Computed values

r²SCAN run on CaRb2H4 [I4/mmm] finished: volume = 21.2 A^3/atom [experiment: volume = 21.43 Å³/atom (diffraction)]
GFN1-xTB (tight binding) run on WMo3S8 [P-6m2], +2% biaxial strain in the (0001) plane (remark: doubtful: it relaxed to a cell whose proportions differ from the given one's by over 8%) finished: volume = 18.2 A^3/atom
GGA-PBEsol run on MoHfSe2Te2 [P2/m] (remark: doubtful: it relaxed to a cell whose proportions differ from the given one's by over 8%) finished: volume = 23.6 A^3/atom
SevenNet-l3i5 (machine-learned potential) run on PbSnO2Se [I4mm] (remark: doubtful: it relaxed to a cell whose proportions differ from the given one's by over 8%) finished: volume = 18.6 A^3/atom
PET-OMat-S (machine-learned potential) run on Co4GeSi [P-6m2] finished: volume = 11.1 A^3/atom
PET-OMAD-S (machine-learned potential) run on rock-salt lithium chloride finished: volume = 16.2 A^3/atom [experiment: volume = 17.00 Å³/atom (diffraction)]
PBE+D3(BJ) run on Mo2W2SSe7 [P3m1], biaxially strained by -1.6% in the (0001) plane finished: volume = 19.0 A^3/atom
MACE-MPA-0 (machine-learned potential) run on InB2As3 [Cmc21], at 16 GPa finished: volume = 15.7 A^3/atom
PET-OMAD-S (machine-learned potential) run on Re3B [Cmcm], at 8 GPa finished: volume = 12.0 A^3/atom [experiment: Re3B (Cmcm) at ambient pressure: volume = 12.21 Å³/atom (diffraction)]
GGA-PBE run on Na3Li3As2 [P3m1] finished: volume = 21.1 A^3/atom
GGA-PBEsol run on Ag2ZnO4 [I41/a] finished: volume = 11.4 A^3/atom
CHGNet 0.3.0 (machine-learned potential) run on ilmenite sodium niobate finished: volume = 13.6 A^3/atom [experiment: volume = 12.83 Å³/atom (diffraction)]
r²SCAN run on Ta2HfC3 [P-3m1] finished: volume = 11.5 A^3/atom
AM05 run on CuAu-ordered Ga2SbAs [P-4m2] finished: volume = 25.7 A^3/atom
r²SCAN run on Zn2CdO3 [P3m1] finished: volume = 13.3 A^3/atom
r²SCAN+D3(BJ) run on NbBr5 [I4/m] finished: volume = 30.9 A^3/atom [experiment: NbBr5 (P-1): volume = 30.28 Å³/atom (215 K, diffraction)]
SevenNet-l3i5 (machine-learned potential) run on Cu2Ag2PF [P4mm], at p = 5 GPa finished: volume = 13.9 A^3/atom
EAM (force field) run on Fe8Mo3Ti [P3m1], -0.5% [0001] uniaxial strain finished: volume = 13.1 A^3/atom
GGA-PBE run on MgCu2-type dysprosium dialuminide (remark: not the ground state) finished: volume = 20.5 A^3/atom
GFN1-xTB (tight binding) run on alpha-Ga2O3 [R-3c], -2% biaxial strain in the (0001) plane finished: volume = 10.2 A^3/atom [experiment: unstrained Ga2O3 (C2/m): volume = 10.44 Å³/atom (273 K, diffraction)]
PBE+D3 run on CdO [Fm-3m] finished: volume = 13.5 A^3/atom [experiment: volume = 12.95 Å³/atom (diffraction)]
DFT-LDA run on Sn2Cu [Cmmm] finished: volume = 21.2 A^3/atom
SevenNet-0+D3(BJ) (machine-learned potential) run on sodium lanthanum sulfide (NaLaS2) [I4_1/amd], initial structure: Fdd2 finished: volume = 24.4 A^3/atom
PBE+D3(BJ) run on Ca2H2ClBr [P4mm], biaxially strained by -3% in the (001) plane finished: volume = 17.5 A^3/atom